When Sr2Mg2Ag4Al3In [Cm] is calculated with GGA-PBEsol, the calculated band gap is 0.00 eV. When double perovskite Sr2AlTaO6 [Fm-3m, No. 225] (ε_[001] = +2.4%, uniaxial) is calculated with r²SCAN, the calculated band gap is 4.06 eV. When MnP [Cmcm, No. 63] is calculated with HSE, the calculated band gap is 0.00 eV. Measurements on MnP (Pnma) find a band gap of 0 eV (a metal, no gap). When ordered Hf2.5Zr0.5C [C2/m, No. 12] is calculated with HSE, the calculated band gap is 0.00 eV. We ran HSE12s on Pt2Mo-type VNi2 [Immm] (+1.6% biaxial strain in the (010) plane, other dimensions held) and found that its calculated band gap is 0.00 eV. We ran HSE06+D3(BJ) on HSbS2 [C2/m, No. 12] (+2.4% (010) biaxial strain) and found that its calculated band gap is 1.92 eV. When Sc4InAl3N8 [R3m, No. 160] is calculated with HSE, the calculated band gap is 1.40 eV. When Hf4Au4In3Ga [P-43m, No. 215] is calculated with HSE, the calculated band gap is 0.63 eV.